Computed values

Ag2BaSnS4 (I222) / HSE06 / atomic volume: 25.7 Å³ per atom [expt.: volume = 24.78 Å³/atom (diffraction)]
La2MgTcO6 (P21/c) / r²SCAN / atomic volume: 12.5 Å³ per atom
BaRh3Bi2 (P6/mmm) / r²SCAN / atomic volume: 22.8 Å³ per atom
La3Mn2As2F7 (Imm2) / r2SCAN+U / atomic volume: 18.6 Å³ per atom
AgNiF3 (Pm-3m) / PBE / atomic volume: 12.8 Å³ per atom
Ag3VO4 (P-43n) / r²SCAN / atomic volume: 14.2 Å³ per atom [expt.: Ag3VO4 (C2/c): volume = 14.58 Å³/atom (100 K, diffraction)]
MnNpB4 (Cmmm, no. 65) / r²SCAN / atomic volume: 9.8 Å³ per atom
Ra2CeO4 (I4/mmm) / r²SCAN / atomic volume: 19.9 Å³ per atom
ZrMgCl6 (P-31m, no. 162) / PBE / atomic volume: 27.9 Å³ per atom
Al2FeCl8 (C2/m, no. 12) / r2SCAN+rVV10 / atomic volume: 25.1 Å³ per atom
MgMnSn (P4/nmm) / r²SCAN / atomic volume: 20.9 Å³ per atom
KRh3Pb2 (P6/mmm) / r²SCAN / atomic volume: 21.7 Å³ per atom
Tl8Bi2O7 (P2) / r²SCAN / atomic volume: 23.1 Å³ per atom
K3CeF7 (Pmn21) / r2SCAN+U / atomic volume: 17.6 Å³ per atom
H3Br4O2Cl (P1, no. 1) / HSE06+D3 / atomic volume: 23.5 Å³ per atom
Si3As4O12 (R3) / PBE / atomic volume: 26.0 Å³ per atom
LuMg2Cr3S8 (R-3m) / r²SCAN / atomic volume: 19.9 Å³ per atom
Ni4Co8P5 (I4/m, no. 87) / PBE / atomic volume: 10.8 Å³ per atom
Si2C2O (R-3m, no. 166) / PBE / atomic volume: 10.3 Å³ per atom
LuRbSe2 (R-3m, no. 166) / r2SCAN+rVV10 / atomic volume: 28.9 Å³ per atom [expt.: volume = 29.06 Å³/atom (153 K, diffraction)]
TiZrSrBaN4 (P4mm, no. 99) / r²SCAN / atomic volume: 16.4 Å³ per atom
ScCuS2 (P3m1, no. 156) / r²SCAN / atomic volume: 18.2 Å³ per atom [expt.: volume = 18.40 Å³/atom (diffraction)]
MoCrP (Pnma) / r²SCAN / atomic volume: 13.0 Å³ per atom
La2AlO3N (I4mm) / r²SCAN / atomic volume: 13.0 Å³ per atom
LaAgAl2 (Cmcm) / r²SCAN / atomic volume: 23.1 Å³ per atom
MgPrSb2Te6 (R3, no. 146) / r2SCAN+rVV10 / atomic volume: 34.7 Å³ per atom
RhLaSe (P213, no. 198) / r2SCAN+rVV10 / atomic volume: 22.7 Å³ per atom
Cr2Se2Br (Pnma, no. 62) / r²SCAN / atomic volume: 21.7 Å³ per atom
Rb2PH2 (Imm2, no. 44) / r²SCAN / atomic volume: 27.7 Å³ per atom
YbVO3 (Pnma) / r2SCAN+U / atomic volume: 11.0 Å³ per atom [expt.: volume = 10.99 Å³/atom (diffraction)]
MnLiO2 (Pmmn, no. 59) / PBE / atomic volume: 9.4 Å³ per atom [expt.: volume = 9.26 Å³/atom (diffraction)]
Mn4Y2O7 (C2/m, no. 12) / r2SCAN+U / atomic volume: 12.8 Å³ per atom